Calculated properties

| compound | symmetry | measured | method | result |
|---|---|---|---|---|
| CuSiO3·H2O | R-3 | - | r2SCANh | spin moment of Cu 0.76 μB |
| orthorhombic calcium bromide | - | formation enthalpy = -683.7 kJ/mol, or -2.362 eV/atom (quoted from a thermochemical compilation) | PET-OMat (a learned potential that was trained on PBE), at its own relaxed structure and not DFT's | formation energy -2.0 eV/atom |
| jamesonite (Pb₄FeSb₆S₁₄) | - | - | vdW-DF3-opt2 | computed band gap 0.3 eV |
| Tb₄GaSbS₉ | Aea2 | a = 13.53, b = 13.85, c = 14.05 Å (293 K, diffraction, on the paper's own axes) | r²SCAN | lattice constant a 13.536 Å; lattice constant b 13.891 Å; lattice constant c 14.149 Å |